Simulation summary

DFT (PBE) run on MgMn₆Ge₆ (P6/mmm, hexagonal) finished: a = 5.161 Å, lattice constant c = 8.063 Å [measured: a = 5.203, c = 8.091 Å (X-ray powder diffraction)]
DFT (PBEsol) run on Hf₂WTiO₈ (Cmm2, orthorhombic), -1.2% [001] uniaxial strain finished: a = 6.698 Å, length of lattice vector b = 6.783 Å, lattice constant c = 6.113 Å, density = 8.569 g/cm³, mean distance to the closest neighbouring atom = 1.995 Å, smallest first-neighbour distance of hafnium = 2.045 Å
DFT (LDA) run on Ga2NP (P-6m2), on the lattice of Al2NP finished: electronic density of states near the Fermi level (within about 0.2 eV) = 0.047 states/eV per atom
MACE-MPA-0+D3(BJ) (machine-learned potential) run on KLaTi2O6 (Amm2) (remark: doubtful: the cell is unstable against strain in DFT) finished: isotropic shear modulus μ (Hill approximation) = 104.5 GPa, VRH-averaged elastic modulus E = 264.6 GPa, Poisson's ratio (Voigt–Reuss–Hill average) = 0.266, polycrystalline longitudinal sound velocity = 7.998 km/s, transverse sound velocity vt of the polycrystalline aggregate = 4.513 km/s, ΘD (elastic) = 653.4 K
DFT (LDA) run on cubic zirconium(IV) oxide (Fm3̄m, cubic) (remark: doubtful: it includes the strain energy of another functional's geometry) finished: relative energy vs. the C2/m polymorph = -103.3 meV/atom
DFT (PBEsol) run on ordered Mg₂Sn₀.₅Si₀.₅O₄ (F4̄3m, cubic) finished: conduction-band effective mass = 0.33 m_0
DFT (PBE) run on WMo (Cmmm) finished: electronic density of states near the Fermi level (within about 0.2 eV) = 0.536 states/eV per atom, average electron speed at the Fermi level = 7.700 10⁵ m/s
DFT (PBEsol) run on ThIr₅ (P6/mmm, hexagonal) finished: cell volume per atom = 17 Å^3/atom [measured: volume 17.51 Å³/atom (diffraction)]
HSE06@PBE run on BaPbZr₂O₆ (P4/mmm, tetragonal), -0.5% (001) biaxial strain finished: theoretical energy gap = 4.7 eV
DFT (PBE) run on GaAlSb2 (R3m) finished: cell volume per atom = 31 Å^3/atom
SevenNet-0 (machine-learned potential) run on TiO2 (P6222) finished: cell volume per atom = 20 Å^3/atom [measured: TiO2 (P42/mnm): volume 10.39 Å³/atom (diffraction)]
DFT (PBE) run on Hf₂ZrTaO₈ (Pmm2, orthorhombic) finished: density = 9.376 g/cm³, mean distance to the closest neighbouring atom = 2.065 Å, a = 3.593 Å, length of lattice vector b = 3.597 Å, lattice constant c = 10.38 Å, mean distance between the tantalum site and the 4 closest atoms = 2.047 Å
PET-MAD-S 1.6 (machine-learned potential) run on ordered Ta₀.₂₅Nb₀.₇₅N (Cmmm, orthorhombic) finished: ΔEf = -1.1 eV/atom
GW (G₀W₀@PBE) run on WS2 (P63/mmc), -1.5% biaxial strain in the (0001) plane finished: theoretical energy gap = 1.4 eV [measured: unstrained WS2 (2H, P63/mmc): band gap 1.35 eV (single crystal, 300 K, indirect, optical absorption)]
MS2 run on titanium nitride iodide, two-dimensional (2D) nanosheet, uniaxial Δa/a0 = +1%, with a the shortest lattice vector finished: CBM depth below vacuum = 5.4 eV
DFT (PBEsol) run on MnHg (Pm-3m), on the lattice of MnPd finished: net magnetization = 1.6 μB per atom
revTPSS run on aluminium antimonide (R3̄m, rhombohedral) finished: theoretical energy gap = 0.0 eV [measured: AlSb (phase not stated): band gap 1.6 eV (indirect, approximate absorption edge, optical absorption)]
rev-vdW-DF2 run on Al₃P₂As (I4̄m2, tetragonal) (remark: without LO-TO splitting) finished: highest Γ-point phonon frequency = 432 cm⁻¹
GFN1-xTB (tight binding) run on CoNi₄Si₁₀ (Immm, orthorhombic), -3% (100) biaxial strain finished: cell volume per atom = 14 Å^3/atom
SCAN run on La₂ScAlO₆ (R3̄, rhombohedral), +0.8% (0001) biaxial strain finished: theoretical minimum direct energy gap = 4.934 eV
AM05 run on TiMo7 (P2/m) finished: cell volume per atom = 15 Å^3/atom
GFN1-xTB (tight binding) run on WTiMo2S8 (P-6m2) (remark: doubtful: it relaxed to a cell whose proportions differ from the given one's by over 8%) finished: isotropic shear modulus μ (Hill approximation) = 22.21 GPa, VRH-averaged elastic modulus E = 58.93 GPa, second-order elastic constant C11 = 157.9 GPa, second-order elastic constant C12 = 44.98 GPa, second-order elastic constant C13 = 14.27 GPa
DFT (PBEsol) run on WMoO6 (P4cc) (remark: doubtful) finished: conduction-band effective mass = 0.25 m_0
DFT (LDA) run on ordered Ta₀.₅Nb₀.₅Al₃ (C2/m, monoclinic) (remark: doubtful: it includes the strain energy of another functional's geometry) finished: ΔEf = -0.4 eV/atom